With r2SCAN, we obtain for orthorhombic Cs1 S12 Se4 Zr18 in Cmm2 an average volume per atom of 21 Å³/atom.

Calculations on Cu3Au-type HfPt$_{3}$ with r2SCAN yield an average volume per atom of 16 Å³/atom. In the lab, HfPt3 (P63/mmc) shows a volume of 15.83 Å³/atom (diffraction).

With r2SCAN+rVV10, we obtain for Cu4Al4PSe6I in F-43m an average volume per atom of 22 Å³/atom.

Calculations on orthorhombic Ir2 O10 Ti3 in Cmmm with r2SCAN yield an average volume per atom of 11 Å³/atom.